Calculated properties

Calculations on AlTaO4 [C2/m, monoclinic] with PBE yield a lattice parameter along the a axis of 12.27 Å, a cell length b of 3.812 Å, a c-axis lattice parameter of 6.514 Å, a crystal density of 6.224 g/cm3, an average nearest-neighbor distance of 1.880 Å and a cell angle beta (conventional cell) of 107.7 °. Measurements on it find a = 12.135, b = 3.776, c = 6.449 Å (database entry for the structure in Z. Anorg. Allg. Chem. 596, on the paper's own axes). Measurements on AlTaO4 (alumotantite, Pbcn) find a density of 7.47 g/cm³.

With PBEsol, we obtain for GeO2 [C2/c, monoclinic] a lattice parameter along the a axis of 9.183 Å, a cell length b of 4.965 Å, a c-axis lattice parameter of 9.050 Å, a crystal density of 3.688 g/cm3, an average nearest-neighbor distance of 1.737 Å and a cell angle beta (conventional cell) of 114.0 °. In experiments on GeO2 (α, tetragonal, P42/mnm), the density is 6.239 g/cm³ (293 K).

Calculations on ScCoNiO4 [Pmc21, orthorhombic] with PBE+U yield a lattice parameter along the a axis of 3.159 Å, a cell length b of 9.778 Å and a c-axis lattice parameter of 10.10 Å.

Calculations on ordered InP0.25As0.75 [Cmmm, orthorhombic] with PBE yield a lattice parameter along the a axis of 8.095 Å, a cell length b of 11.42 Å, a c-axis lattice parameter of 4.006 Å, a crystal density of 6.414 g/cm3 and an average nearest-neighbor distance of 2.824 Å.

Calculations on Ga2SiO5 [Pnnm, orthorhombic] ((010)-plane biaxial strain: +1%) with PBE yield a lattice parameter along the a axis of 8.185 Å, a cell length b of 8.170 Å, a c-axis lattice parameter of 5.880 Å, a crystal density of 4.181 g/cm3, an average nearest-neighbor distance of 1.749 Å and a d_min(O–first shell) of 1.649 Å.

Calculations on ordered CoSn0.5Si0.5 [Imm2, orthorhombic] ((100)-plane biaxial strain: -3%) with PBE yield a lattice parameter along the a axis of 5.213 Å, a cell length b of 7.731 Å, a c-axis lattice parameter of 8.540 Å, a crystal density of 7.662 g/cm3, an average nearest-neighbor distance of 2.382 Å and a d_min(Sn–first shell) of 2.458 Å.

Calculations on NbCrAlC [P-6m2, hexagonal] ((11-20)-plane biaxial strain: +0.8%) with r2SCAN yield a lattice parameter along the a axis of 3.005 Å, a c-axis lattice parameter of 13.35 Å, a crystal density of 5.890 g/cm3, an average nearest-neighbor distance of 2.229 Å, a d_min(Nb–first shell) of 2.180 Å and a longest center-to-vertex distance in the Nb coordination polyhedron of 2.188 Å.

With PBEsol, we obtain for Co2Ni2SnGe [P3m1, trigonal] (external pressure of 5 GPa) a lattice parameter along the a axis of 4.031 Å, a c-axis lattice parameter of 5.102 Å, a crystal density of 9.866 g/cm3, an average nearest-neighbor distance of 2.392 Å and a mean bond length between the Sn site and its 14 nearest neighbours of 2.711 Å.

With PBEsol, we obtain for CoNiB2 [P21/m, monoclinic] a lattice parameter along the a axis of 3.882 Å, a cell length b of 2.980 Å, a c-axis lattice parameter of 5.612 Å, a crystal density of 7.500 g/cm3, an average nearest-neighbor distance of 1.934 Å and a cell angle beta (conventional cell) of 108.3 °.

Calculations on RbCdBr3 [Pm-3m] with PBEsol yield a lattice parameter along the a axis of 5.450 Å, a crystal density of 4.488 g/cm3 and an average nearest-neighbor distance of 2.951 Å. In the lab, RbCdBr3 (NH4CdCl3 type, Pnma) shows a density of 4.68 g/cm³.

Calculations on Sr2ScCoO5 [Ima2, orthorhombic] with PBE+U yield a lattice parameter along the a axis of 15.32 Å, a cell length b of 5.913 Å and a c-axis lattice parameter of 5.776 Å.

Calculations on ordered Sc0.5In0.5N [P4/mmm, tetragonal] ([001] axis strained uniaxially by -1%) with LDA yield a lattice parameter along the a axis of 3.196 Å, a c-axis lattice parameter of 4.515 Å, a crystal density of 6.764 g/cm3, an average nearest-neighbor distance of 2.257 Å, a d_min(N–first shell) of 2.257 Å and a longest center-to-vertex distance in the N coordination polyhedron of 2.260 Å.

With PBE+U, we obtain for KV2InF10 [Pmma] a lattice parameter along the a axis of 7.942 Å, a cell length b of 7.529 Å and a c-axis lattice parameter of 6.497 Å.

With r2SCAN, we obtain for TaZrGe2 [Cmmm, orthorhombic] (external pressure of 5 GPa) a lattice parameter along the a axis of 3.752 Å, a cell length b of 4.830 Å, a c-axis lattice parameter of 7.625 Å, a crystal density of 10.03 g/cm3, an average nearest-neighbor distance of 2.653 Å and a mean bond length between the Ta site and its 4 nearest neighbours of 2.632 Å.

With PBEsol, we obtain for CsCuCl3 [C2221, orthorhombic] ((001)-plane biaxial strain: +1%) a lattice parameter along the a axis of 7.306 Å, a cell length b of 12.12 Å, a c-axis lattice parameter of 11.81 Å, a crystal density of 3.847 g/cm3, an average nearest-neighbor distance of 2.484 Å and a d_min(Cl–first shell) of 2.206 Å.

Calculations on Co3Pt3Al2 [Fmmm, orthorhombic] (moments aligned ferromagnetically) with PBEsol yield a lattice parameter along the a axis of 7.162 Å, a cell length b of 7.483 Å, a c-axis lattice parameter of 7.738 Å, a crystal density of 13.07 g/cm3 and an average nearest-neighbor distance of 2.589 Å.